Simulation summary

When HfSiC2 [Cm] is calculated with HSE06@PBE, the calculated smallest direct gap is 1.576 eV.

We ran RPBE on HgPb2STe2 [P3m1, trigonal] and found that its calculated smallest direct gap is 0.493 eV.

We ran r²SCAN on ordered Sc0.4In0.4Al0.2N [C2/m, monoclinic] (-0.75% uniaxial deformation along [010]) and found that its longest distance from In to its first shell of neighbours is 2.387 Å and its mean transverse strain is 0.162 %.

In the lab, TiN (Fm-3m) shows a volume of 9.49 Å³/atom (diffraction). When rock-salt TiN is calculated with PBE, the volume is 9.7 Å³ per atom.

We ran GFN1-xTB (tight binding) on ordered Ga0.75Al0.25As0.25P0.5Sb0.25 [Aem2, orthorhombic] and found that its volume is 23.7 Å³ per atom.

In experiments on unstrained HfO2 (phase not stated), the static permittivity is 25 (298 K). We ran PBE on anatase HfO2 (-3% biaxial strain in (001), no Poisson relaxation) and found that its static permittivity is 11.4.

When CrNbCN [R3m] is calculated with LDA, the largest spin moment on one atom is 1.545 μB.

When ordered Ge0.25Si0.75C [Amm2, orthorhombic] (lattice fixed to that of SnSi3C4) is calculated with PBE+D3, the calculated smallest direct gap is 1.542 eV.

Experimentally, Si0.5Ge0.5 (alloy, amorphous) has an optical gap of 1.45 eV (film, hydrogenated a-Si,Ge:H, about 50 at.% Ge, glow discharge, Tauc plot). We ran PBE on SiGe [Cm] and found that its calculated band gap is 0.52 eV.

When Cd3S2Se [P3m1, trigonal] is calculated with HSE06, the calculated smallest direct gap is 1.806 eV.

In the lab, unstrained GeO2 (rutile, P42/mnm) shows a band gap of 4.68 eV (10 K, optical absorption). When rutile GeO2 (ε = +1.6% along [100], all other strain components zero) is calculated with HSE06@PBE, the calculated band gap is 3.25 eV.

When ZnBe3O4 [Amm2, orthorhombic] (+2.25% uniaxial deformation along [010]) is calculated with GW (G0W0@PBE), the calculated band gap is 5.83 eV.

When PtSn3S7Se [R3m, rhombohedral] (-0.5% uniaxial deformation along [0001]) is calculated with HSE06@PBE, the calculated smallest direct gap is 1.436 eV.

We ran r²SCAN on ZrPb2GeO6 [Amm2, orthorhombic] (-3.6% equibiaxial strain in (100)) and found that its energy relative to the unstrained cell is 15.25 meV/atom and its mean in-plane stress, positive in tension is -5.320 GPa.

We ran PW91 on MgSiN2 [P3m1, trigonal] (at 12 GPa) and found that its lowest optical phonon at the zone centre (negative if imaginary) is 183.8 cm⁻¹.

Experimentally, MgS (Fm-3m) has a formation enthalpy of -347 kJ/mol (298 K). We ran AM05 on NiAs-type MgS and found that its energy of formation is -1.36 eV per atom.